DFT results

## PbSiCSn (space group Pmm2), using the GeSiCSn cell parameters
DFT (LDA) results
remark: doubtful
electronic density of states near the Fermi level (within about 0.2 eV): 0.271 states/eV per atom
⟨v_F⟩: 8.257 10⁵ m/s

## TiMoSe2S2 (space group P-6m2)
GFN1-xTB (tight binding) results
remark: doubtful: it relaxed to a cell whose proportions differ from the given one's by over 8%
mean atomic volume: 18.6 Å³ per atom

## vacancy-ordered double perovskite Cs2TiCl6, at a pressure of 4.5 GPa
DFT-PBE results
remark: doubtful
reciprocal of the direction-averaged inverse hole effective mass: 1.523 m₀

## w-BN (space group P63mc)
non-SCC DFTB (tight binding) results
remark: without LO-TO splitting
highest phonon wavenumber at q = 0 (without LO–TO splitting): 962 1/cm
expt.: BN (hexagonal, AA' stacking, P63/mmc): highest zone-centre phonon = 1367 cm⁻¹ (infrared spectroscopy)

## WC-type MoN (space group P-6m2)
rSCAN results
mean atomic volume: 10.1 Å³ per atom
expt.: MoN (P63mc): volume = 10.01 Å³/atom (diffraction)

## CoPtNi6 (space group Pmm2)
DFT-PBEsol results
total magnetic moment per atom: 0.75 μ_B/atom

## TiSe2 (space group P42/nmc)
GFN1-xTB (tight binding) results
remark: doubtful: it relaxed to a cell whose proportions differ from the given one's by over 8%
electronic density of states near the Fermi level (within about 0.2 eV): 3.378 states/eV per atom

## ordered Sn0.125Ge0.875 (space group Pmm2), +0.8% biaxial strain parallel to (001)
GFN1-xTB (tight binding) results
mean atomic volume: 25.4 Å³ per atom

## RuIrNiSi6 (space group I4mm)
WC results
electronic density of states near the Fermi level (within about 0.2 eV): 0.413 states/eV per atom

## Mn6SnBi (space group P-6m2)
PET-OMat-S (machine-learned potential) results
Voigt–Reuss–Hill shear modulus: 79.58 GPa
Hill Young's modulus E_H: 200.0 GPa
elastic constant C11: 204.8 GPa
elastic constant C12: 55.49 GPa
elastic constant C13: 97.84 GPa
elastic constant C33: 407.0 GPa

## CuAu-ordered Ga0.5Al0.5As (space group P-4m2), -2% biaxial strain parallel to (001)
PET-OMat-S (machine-learned potential) results
remark: without LO-TO splitting
highest phonon wavenumber at q = 0 (without LO–TO splitting): 369 1/cm

## Pd2RuNiGe2 (space group P-6m2), at a pressure of 7.5 GPa
DFT-PBEsol results
a-axis lattice constant: 4.137 angstrom
length of lattice vector c: 5.343 angstrom
calculated density: 10.86 g cm⁻³
average nearest-neighbor distance: 2.461 angstrom
minimum distance from Ni to its nearest neighbors: 2.389 angstrom
maximum distance from Ni to its first-shell neighbors: 2.721 angstrom

## Al6N5As (space group P3m1)
DFT-PBE results
ΔE_f: -1.10 eV atom⁻¹

## ScIn2Ga3N6 (space group P31m)
DFT-HSE06 results
calculated band gap: 2.61 eV

## ordered Ge0.9Si0.1 (space group R3m), -3.6% biaxial strain parallel to (0001)
PET-OMAD-S (machine-learned potential) results
mean atomic volume: 21.3 Å³ per atom

## Ag2InSn (space group P-6m2), -1.5% uniaxial strain along [0001]
PET-MAD-S 1.6 (machine-learned potential) results
mean atomic volume: 21.3 Å³ per atom

## Sn2GeSiO8 (space group C2/m)
SevenNet-l3i5 (machine-learned potential) results
Voigt–Reuss–Hill shear modulus: 112.2 GPa
Hill Young's modulus E_H: 284.9 GPa
Voigt-Reuss-Hill Poisson ratio ν_VRH: 0.270
polycrystalline P-wave velocity: 7.664 km s⁻¹
transverse elastic wave velocity in the polycrystal: 4.301 km s⁻¹
θ_D^el: 648.0 K

## Fe3CoNi (space group R3m)
MEAM (force field) results
Voigt–Reuss–Hill shear modulus: 62.83 GPa
Hill Young's modulus E_H: 169.6 GPa
elastic constant C11: 291.5 GPa
elastic constant C12: 142.0 GPa
elastic constant C13: 125.6 GPa
elastic constant C33: 321.9 GPa

## AgGaSeTe (space group R3m), using the InGaSeTe cell parameters
optB88-vdW results
electronic density of states near the Fermi level (within about 0.2 eV): 0.881 states/eV per atom
⟨v_F⟩: 3.499 10⁵ m/s

## BaMgOS (space group R3m)
DFT-PBEsol results
electron effective mass m*: 0.31 m₀

## CaSrTi2O6 (space group Amm2)
DFT-PBE results
remark: doubtful: it includes the strain energy of another functional's geometry
ΔE_f: -3.10 eV atom⁻¹

## FeSi-type RuSi (space group P213), at a pressure of 6 GPa
PET-OMat-S (machine-learned potential) results
lowest optical-branch frequency at the BZ center (negative for an imaginary mode): 129.6 1/cm

## Zr2SSe3 (space group C2), on the lattice of Sn2SSe3
LAK results
calculated band gap: 1.73 eV

## CuAlSiSe4 (space group I-4)
PET-OMat-S (machine-learned potential) results
ΔE_f: -0.53 eV atom⁻¹

## B1 RbBr
DFT-PBEsol results
remark: without LO-TO splitting
highest phonon wavenumber at q = 0 (without LO–TO splitting): 86 1/cm
expt.: RbBr (Fm-3m): highest zone-centre phonon = 88 cm⁻¹ (film, far-infrared transmission)

## TiNi2Ag (space group Fm-3m)
DFT-PBEsol results
lowest optical-branch frequency at the BZ center (negative for an imaginary mode): 158.0 1/cm

## ZrGe3O8 (space group C222), -2% biaxial strain parallel to (100)
DFT-PBEsol results
maximum distance from Zr to its first-shell neighbors: 2.070 angstrom
ε_zz (z normal to the (100) plane): 2.089 %

## Ba2PCl (space group R-3m), ε_[11-20] = -1.6%, uniaxial
HSE06@PBE results
calculated minimum direct band gap: 1.742 eV

## HfW2CN2 (space group P-3m1)
MACE-MPA-0 (machine-learned potential) results
bulk modulus: 252 GPa

## BaCaTi2O6 (space group P4mm), +2% biaxial strain in the (001) plane
MACE-MPA-0 (machine-learned potential) results
strain energy E_s: 7.073 meV atom⁻¹
mean biaxial stress (tension positive): 4.583 GPa

## ordered Si0.5Sn0.5 (space group P-3m1)
DFT-PBE results
remark: without LO-TO splitting
highest phonon wavenumber at q = 0 (without LO–TO splitting): 368 1/cm

## Sc5In2N7 (space group C2/m), C2/m ordering, 38% unlike pairs
DFT-PBE results
mean atomic volume: 11.9 Å³ per atom